Calculated properties

With LDA, we obtain for cubic ZrO2 [Fm-3m] a computed direct gap Eg,dir of 3.711 eV. Experiment gives ZrO2 (monoclinic, P21/c) a smallest direct gap of 5.3 eV (electron energy loss spectroscopy).
With r2SCAN, we obtain for tetragonal La2Ti2O5Se2 [I4/mmm] (keeping the La2Hf2O5Se2 lattice) a computed direct gap Eg,dir of 0.659 eV.
Calculations on tetragonal SrCu2O2 [I4_1/amd] with GW (G0W0 from PBEsol) yield a computed direct gap Eg,dir of 2.521 eV. Experiment gives it a band gap of 3.3 eV (tetragonal, direct).
Calculations on Ag2AlGaSSe3 [P1] with LDA yield a computed direct gap Eg,dir of 0.818 eV.
Calculations on tetragonal Sr4Li3AgTe4F4 [I-42m] (-2% axial strain in the [110] direction) with HSE06 yield a computed direct gap Eg,dir of 3.228 eV.
Calculations on monoclinic BaCa5O6 [C2/m] (under biaxial strain of -1.5% in the (001) plane) with HSE06 yield a computed direct gap Eg,dir of 4.807 eV, an elastic strain energy of 5.044 meV/atom and a ⟨σ∥⟩ (tension positive) of -3.306 GPa.
Calculations on Ca2ZnGe2O7 [P-421m] with optB88-vdW yield a computed direct gap Eg,dir of 3.146 eV.
Calculations on monoclinic ZnTaVO6 [Cm] with MS2 yield a computed direct gap Eg,dir of 2.663 eV.
Calculations on a sheet of Ge2SeTe with LDA yield a computed direct gap Eg,dir of 0.721 eV.
Calculations on tetragonal KNaTlPO4 [I-4] with PBEsol yield a computed direct gap Eg,dir of 3.640 eV.
With HSE06, we obtain for hexagonal Cd4ScAlO7 [P6_3/mmc] a computed direct gap Eg,dir of 1.938 eV.
With PBEsol, we obtain for PX-phase PbTiO3 [I4/m] (at 5 GPa) a computed direct gap Eg,dir of 1.954 eV.
Calculations on CdZn3S2Te2 [R3m] with B3LYP yield a computed direct gap Eg,dir of 1.014 eV.
With HSE06, we obtain for cubic CsVN2 [Fd-3m] (uniaxial ε_[110] = +1%, ε⊥ = 0) a computed direct gap Eg,dir of 1.245 eV, an elastic strain energy of 1.016 meV/atom and a uniaxial stress (tension positive) of 1.971 GPa.
Calculations on triclinic NaNbI5Cl [P1] with M05-2X yield a computed direct gap Eg,dir of 3.695 eV.
With HSE06, we obtain for trigonal GeSb4Se7 [P-3m1] a computed direct gap Eg,dir of 0.369 eV.